Computed values

crystal  space group  case  observed  functional  remark  result
AsPNb2O8  Pc  -  -  DFT-PBEsol  -  harmonic mean of the directional hole effective masses 2.713 m_0; enthalpy of mixing ΔH_mix from the Pna21 end members AsNbO4 and PNbO4 -6.327 meV/atom
InP (indium(III) phosphide)  -  slab model of the (10-10) surface, about 10 Å thick, with As for the outermost P  -  DFT-PBE  doubtful  density of electronic states g(E) within roughly 0.2 eV on either side of the Fermi level 0.417 states/eV per atom
wurtzite zinc sulphide(11-20) surface  No. 186  5.8 Å film  bulk ZnS (2H, P63mc): band gap = 3.91 eV (2 K, gap at Gamma)  HSE06@PBE  -  calculated minimum direct band gap 3.842 eV
Ag3AsO4  P-43n  -  volume = 14.31 Å³/atom (diffraction)  SevenNet-0 (machine-learned potential)  -  atomic volume 15.2 Å3/atom
D022 tantalum trialuminide(100) surface  -  3.8 Å film  TaAl3 (phase not stated): work function = 3 eV (1500 K, approximate)  DFT-PBEsol  -  work function φ 4.33 eV
ordered TiSe0.5S0.5(100) surface  No. 44  8.2 Å film  -  rVV10  -  work function φ 3.96 eV
CuAu-ordered InAlAs2  P-4m2  neutral As vacancy, 32-atom cell  -  DFT-PBEsol  doubtful  total spin moment per cell 0.333 Bohr magnetons; largest local spin magnetic moment μ_spin 0.020 Bohr magnetons
AlNbO4 (aluminium niobate)  No. 60  (010) face, 5.6 Å film  -  DFT-PBEsol  -  IP 7.45 eV
GeSb2SeTe3  No. 160  -  -  rev-vdW-DF2  -  atomic volume 29.7 Å3/atom
Ni3Te2(010) surface  No. 11  7.5 Å film  -  DFT (r2SCAN)  -  density of electronic states g(E) within roughly 0.2 eV on either side of the Fermi level 0.922 states/eV per atom
rutile HfO2  P42/mnm  (001) surface, 9.6 Å film  HfO2 (phase not stated): band gap = 6.0 eV (gate dielectric)  DFT-PBEsol  -  calculated energy gap 4.00 eV
tetragonal AIS(110) surface  -  8.2 Å film  -  DFT-PBE  -  IP 5.81 eV
ordered In0.5Ga0.5P  No. 8  Hf-for-In substitution (site 1 of 2), 16.7% Hf  -  MS2  doubtful  total spin moment per cell 0.906 Bohr magnetons; largest local spin magnetic moment μ_spin 0.332 Bohr magnetons
ordered Hf0.25Zr0.5Ti0.25N  No. 160  -  -  DFT-PBEsol  -  density of electronic states g(E) within roughly 0.4 eV on either side of the Fermi level 0.335 states/eV per atom
NaPSe2  C2/m  neutral P-on-Se antisite (4-fold site), 32-atom cell  -  DFT (r2SCAN)  -  total spin moment per cell 1 Bohr magnetons; largest local spin magnetic moment μ_spin 0.164 Bohr magnetons
Zr4CN3  No. 166  Hf-for-Zr substitution (next to 6 N), 25% Hf  -  DFT-PBE  -  density of electronic states g(E) within roughly 0.4 eV on either side of the Fermi level 0.299 states/eV per atom